DFT results

rhombohedral RaSnCl6 in R-3, #148
functional: PET-MAD-S 1.6 (machine-learned potential)
cell volume per atom: 27.7 Å³/atom

orthorhombic GaNbF8 in Amm2, #38, in the InNbF8 lattice
functional: HSE06+D3
calculated bandgap: 5.68 eV

wolframite indium orthotantalate, -0.5% (001) biaxial strain
functional: hybrid DFT (HSE06)
maximum first-shell bond length around oxygen: 2.126 Å
strain along the (001) plane normal: 0.445 %

monoclinic InGa3N3Sb in Cm, #8, +2.4% biaxial strain parallel to (001), zero out-of-plane strain
functional: DFT-PBEsol
average in-plane stress (σ_xx + σ_yy)/2 (tensile > 0): 2.914 GPa

orthorhombic Yb2AgAuIn4 in Amm2, #38, uniaxially strained by -3% along [010]
functional: MACE-MPA-0 (machine-learned potential)
energy difference ΔE with respect to the unstrained lattice: 2.849 meV per atom
uniaxial stress (+ tensile, − compressive): -1.132 GPa

GaAl2N2As in P3m1, +0.75% biaxial strain in the (10-10) plane
functional: DFT-PBEsol
electronic density of states near the Fermi level (within about 0.4 eV): 0.157 states/eV per atom
energy difference ΔE with respect to the unstrained lattice: 1.222 meV per atom
average in-plane stress (σ_xx + σ_yy)/2 (tensile > 0): 1.908 GPa

trigonal Zr2MoSn2Se10 in P3m1, #156
functional: r²SCAN+rVV10
electronic density of states near the Fermi level (within about 0.4 eV): 0.236 states/eV per atom

triclinic CrPt4 in P-1, #2, -3.6% (100) biaxial strain
functional: MGGAC
net magnetization: 0.00 μB/atom

tetragonal Mg2CuGaSe4 in I-4, #82, external pressure of 4 GPa
functional: DFT (r2SCAN)
calculated direct band gap: 1.755 eV

rhombohedral Pb3Ge5 in R3m, #160, in the Sn3Ge5 lattice
functional: DFT-PBEsol
electronic density of states near the Fermi level (within about 0.2 eV): 0.256 states/eV per atom

tetragonal ZrPt5Ag2 in I4/mmm, #139
functional: EAM (force field)
Voigt–Reuss–Hill shear modulus: 28.51 GPa
aggregate Young's modulus Y (VRH): 80.68 GPa
single-crystal elastic constant C11: 184.3 GPa
single-crystal elastic constant C12: 150.3 GPa
single-crystal elastic constant C13: 145.6 GPa
single-crystal elastic constant C33: 170.3 GPa

trigonal ZrTaC2 in P-3m1, #164
functional: r²SCAN+SOC
formation energy: -0.90 eV per atom

tetragonal Cs2CrF4 in I4/mmm, #139
functional: hybrid DFT (HSE06)
remark: not the ground state
crystal density: 4.611 g/cm³
⟨d_NN⟩: 2.350 Å
cell parameter a: 4.446 Å
c: 14.35 Å
mean distance d_avg of the 6 nearest atoms from the Cr site: 2.141 Å

Ag6Ge2O7 in P21, +2% uniaxial strain along [001]
functional: PET-OMAD-S (machine-learned potential)
cell volume per atom: 14.3 Å³/atom
experiment: unstrained Ag6Ge2O7 (P21): volume 14.50 Å³/atom (diffraction)

C5H4Cl2OS2 in C2/c, on the lattice of C5H4Br2OS2
functional: DD-r²SCANH+SOC
calculated bandgap: 5.74 eV

tetragonal Y4SiSe3 in I4/mmm, #139
functional: hybrid DFT (HSE06)
remark: doubtful: it includes the strain energy of another functional's geometry
formation energy: -1.81 eV per atom